Simulation summary

Compound, Space group, System, Theory, Remark, Result, experiment
Ag3Si, Cmmm, -, BEEF-vdW, without LO-TO splitting, top optical phonon 178 cm⁻¹, -
InGa₃As₂Sb₂, #38, -, PET-OMAD-S (machine-learned potential), without LO-TO splitting, top optical phonon 227 cm⁻¹, -
CdTlGaSe₂Te₂, #5, fixed CdInGaSe₂Te₂ cell, HSE06 hybrid DFT, -, calculated band gap 1.21 eV, -
alpha-tantalum, -, (111) plane strained biaxially by -0.5%, optB86b-vdW, -, "density of states within about 0.2 eV of the Fermi level 1.359 states/eV per atom; mean Fermi velocity 5.941 10⁵ m/s; Drude plasma energy (mean over directions) 8.985 eV; Drude plasma energy (in the basal plane) 8.988 eV; Drude plasma energy (along c) 8.981 eV; resistivity times mean free path, ρλ (mean over directions) 4.170 10⁻¹⁶ Ω m²", "unstrained Ta (Im-3m): plasma energy 6.2 eV, plasma energy 7.2 eV (295 K, Drude fit)"
ScPd₆Sb, #123, -, r2SCAN+SOC, -, volume 15.9 Å³ per atom, -
LaPd₂Sn, #166, -, HSE06 hybrid DFT, -, density of states within about 0.2 eV of the Fermi level 0.520 states/eV per atom; mean Fermi velocity 6.318 10⁵ m/s; shear modulus (Hill average) 31.90 GPa; Young's modulus (Hill average) 84.49 GPa; elastic constant C11 153.2 GPa; elastic constant C12 74.42 GPa, -
C4Nb5Mo3, Cm, -, PET-MAD-S 1.6 (machine-learned potential), -, bulk modulus 226 GPa, -
CsAlTe₂, #140, -, SG4, -, elastic Debye temperature 146.6 K, -